DFT results

| compound | symmetry | system | measured | theory | remark | magnetization M [μB per atom] |
|---|---|---|---|---|---|---|
| VNbS4 | - | sheet | - | DFT-LDA | - | 0.00 |
| silver iron oxide | No. 63 | - | - | DFT (r2SCAN) | - | 0.00 |
| VNb<sub>3</sub>S<sub>4</sub>Se<sub>4</sub> | No. 164 | biaxially strained by +1% in the (0001) plane | - | PBE+D3(BJ) | - | 0.06 |
| Fe6B2Sn5 | Amm2 | - | - | DFT (PBE) | - | 0.00 |
| bismuth manganese trioxide | No. 221 | - | BiMnO3 (perovskite): saturation moment per atom 0.72 μB | r2SCAN+rVV10 | - | 0.77 |
| silver chromium dioxide | No. 12 | biaxially strained by -2% in the (100) plane | - | DFT (PBEsol) | - | 0.00 |
| RuMnSe4 | Cmmm | - | - | DFT (PBE) | - | 0.47 |
| intermetallic Fe<sub>2</sub>CoPd | No. 47 | - | - | DFT (r2SCAN) | - | 2.01 |
| manganous sulfide | No. 166 | biaxially strained by -1.5% in the (0001) plane | - | DFT (PBE) | - | 0.00 |
| intermetallic MnPdPt<sub>3</sub>Ni<sub>3</sub> | No. 99 | - | - | DFT (r2SCAN) | - | 0.88 |
| thulium monoantimonide | No. 216 | - | - | r2SCAN+rVV10 | - | 1.00 |
| face-centered cubic nickel | - | moments aligned ferromagnetically | Ni (fcc, Fm-3m): saturation moment per atom 0.604 μB | DFT-LDA | - | 0.60 |
| Pb<sub>2</sub>RuTaO<sub>6</sub> (lead ruthenium tantalum oxide) | No. 123 | +2% [001] uniaxial strain, lateral dimensions fixed | - | DFT (PBEsol) | - | 0.10 |
| MoVTe<sub>4</sub> (molybdenum vanadium telluride) | No. 187 | - | - | vdW-DF-cx | - | 0.15 |
| chromium thiobromide | No. 59 | spins antiparallel between neighbouring (110) planes | CrSBr (orthorhombic layered van der Waals, Pmmn): saturation moment per atom 0.9167 μB (single crystal, in a saturating field, magnetization) | DFT-LDA | - | 0.00 |
| CsCrF<sub>5</sub> (cesium chromium fluoride) | No. 26 | - | - | PBE+U | - | 0.00 |
| VSnS<sub>4</sub> (vanadium tin sulfide) | No. 164 | uniaxially strained by +1% along [1-100] | - | DFT-LDA | - | 0.17 |
| Cu2Sb-type dimanganese antimonide | - | - | saturation moment per atom 0.633 μB | DFT-LDA | not the ground state | 2.15 |
| Sc<sub>2</sub>MnRh<sub>5</sub>B<sub>2</sub> (scandium manganese rhodium boride) | No. 127 | - | - | DFT (PBE) | - | 0.00 |
| inverse Heusler Mn<sub>2</sub>CoAl | No. 216 | biaxially strained by +1.6% in the (001) plane | unstrained Mn2CoAl (F-43m): saturation moment per atom 0.515 μB (polycrystal, 5 K, SQUID VSM magnetisation) | DFT (PBE) | doubtful | 0.50 |
| Ca<sub>3</sub>Gd<sub>2</sub>Co<sub>17</sub>Ge<sub>8</sub> (calcium gadolinium cobalt germanide) | No. 38 | - | - | PBE+U | - | 0.13 |
| CsFeTe<sub>2</sub> (cesium iron telluride) | No. 15 | - | - | DFT (PBEsol) | - | 0.00 |
| intermetallic PdNi<sub>2</sub> | No. 71 | uniaxially strained by +1.5% along [001] | - | DFT (PBEsol) | - | 0.58 |
| LuFe<sub>6</sub>Ge<sub>3</sub>Si<sub>3</sub> | No. 187 | +2.4% [0001] uniaxial strain, lateral dimensions fixed | - | DFT (PBE) | - | 0.61 |